DFT-PBEsol gives MoV (Pm-3m) an elastic constant C<sub>44</sub> of 53.95 GPa, an unscreened plasma energy averaged over polarisation directions of 8.017 eV, a ρ × λ (directional average) of 5.980 10⁻¹⁶ Ω m², a ν<sub>H</sub> of 0.358, a v<sub>L</sub> (polycrystal) of 6.299 km s⁻¹ and a transverse elastic wave velocity in the polycrystal of 2.964 km s⁻¹. hybrid DFT (HSE06) gives AlAs<sub>3</sub>In<sub>3</sub>P (R3m) (uniaxial strain ε = +1.5% along [1-100]) a calculated smallest direct gap of 0.965 eV, an E<sub>strain</sub> of 1.683 meV/atom and a σ<sub>uniaxial</sub> (tensile > 0) of 1.371 GPa. DFT-PBEsol gives Al<sub>7</sub>La<sub>2</sub>Mg (P-4m2) a density of states N(E) averaged over approximately E<sub>F</sub> ± 0.2 eV of 0.539 states/eV per atom, an isotropic shear modulus μ (Hill approximation) of 31.28 GPa, a Young's modulus (Voigt–Reuss–Hill average) of 81.54 GPa, an elastic constant C<sub>11</sub> of 95.13 GPa, an elastic constant C<sub>12</sub> of 51.67 GPa and an elastic constant C<sub>13</sub> of 55.65 GPa. DFT-PBEsol predicts that ZnAl<sub>2</sub>Se<sub>4</sub> (zinc aluminum selenide) (P-42m) has a volume of 23 Å³/atom. As measured, ZnAl2Se4 (I-4) has a volume of 23.58 Å³/atom (diffraction). DFT-PBEsol predicts that GeLu<sub>4</sub>O<sub>14</sub>Si<sub>3</sub> (Pm) has a static dielectric constant ε<sub>0</sub> of 10. DFT-PBEsol predicts that NRuTa<sub>2</sub> (P-6m2) has a ρλ perpendicular to the c-axis of 6.688 10⁻¹⁶ Ω m² and an out-of-plane (c-axis) ρλ product of 22.51 10⁻¹⁶ Ω m². r2SCAN+SOC gives Ag<sub>3</sub>AlGaSr (P6<sub>3</sub>/mmc) (remark: doubtful) a density of states N(E) averaged over approximately E<sub>F</sub> ± 0.4 eV of 0.408 states/eV per atom. DFT (r2SCAN) predicts that In3Al2AsSb4 (R3m) (-0.5% biaxial strain in the (0001) plane) has a lowest Γ-point phonon frequency excluding acoustic modes (imaginary reported as negative) of 28.93 cm⁻¹.